CdI2-type hafnium disulfide, 2D slab, 2-layer stack by LDA => ionization potential (IP) 6.37 eV
SnSeTe (P3m1), sheet, 1 layer by PBE+D3(BJ) => ⟨d_NN⟩ 2.818 Å, distance between the outermost atomic planes 3.423 Å, length of lattice vector a 3.936 Å
VS2 (P-3m1), sheet, 2 layers by r2SCAN+D3(BJ) => vacuum work function 5.64 eV
rock-salt barium selenide by PBE => atomic volume 37.1 Å³/atom; vs experiment: volume = 35.94 Å³/atom (diffraction)
orthorhombic WMo2Si6 (C222), (001) face, 19.9 Å thin film by optB88-vdW => vacuum work function 4.55 eV
rhombohedral ScInAl2O6 (R3) by LDA (remark: doubtful) => hole eff. mass (directional harmonic avg.) 2.101 mₑ
SiGe (Cm) by PBEsol => length of lattice vector a 12.99 Å, b lattice parameter 3.924 Å, unit-cell parameter c 9.596 Å, conventional unit cell angle β 119.5 degrees
tetragonal germanium dioxide, neutral H interstitial (H_i), 24-atom supercell, O-rich conditions by MACE-MPA-0 (machine-learned potential) => defect formation enthalpy ΔH_f 0.33 eV
trigonal TiMoN2 (P-3m1), (10-10) face, 4.9 Å thin film by revPBE => electronic DOS in a window of about ±0.2 eV centered on the Fermi energy 0.560 states/eV per atom
orthorhombic W2MoGe2Si4 (Imm2), neutral missing Si atom (VSi) (next to 4 Ge, 1 Mo, 1 Si and 4 W), cell size N_atoms = 27 by PBE => electronic DOS in a window of about ±0.4 eV centered on the Fermi energy 0.367 states/eV per atom
orthorhombic GaAl5As6 (Pmm2), Se substituting for As (SeAs) (site 3 of 4), 16.7% Se doping by PBE => length of lattice vector a 4.083 Å, b lattice parameter 12.37 Å, unit-cell parameter c 5.722 Å, mean distance between the dopant and its 4 nearest neighbours 2.575 Å, ΔV/V (per-atom volumes) 2.074 %
W3MoSi8 (Pmmm) by r2SCAN => electronic DOS in a window of about ±0.4 eV centered on the Fermi energy 0.104 states/eV per atom